compound & space group & system & functional & result & experimental value \\
\hline
orthorhombic GeSiO$_4$ & Pmmm & - & r2SCAN & lattice constant a 2.770 Å; lattice constant b 6.079 Å; lattice constant c 6.095 Å & - \\
tetragonal Ti$_3$WCo$_2$ & P4/mmm & - & r2SCAN & lattice constant a 3.040 Å; lattice constant c 9.054 Å; density 8.838 g/cm³; mean distance to the nearest neighbour 2.607 Å; shortest distance between two atoms 2.559 Å & - \\
HfZr$_2$Ag & - & thin (110)-oriented layer, thickness ≈ 9 Å & HSE06 & work function 3.91 eV & - \\
P & Amm2 & neutral P vacancy (site 4 of 4), 24-atom cell & LDA & theoretical widest gap near the Fermi level 0.544 eV; theoretical gap between filled and empty levels 0.000 eV & undoped P (black phosphorus (orthorhombic), Cmce): band gap = 0.33 eV (4.4 K, scanning tunneling spectroscopy) \\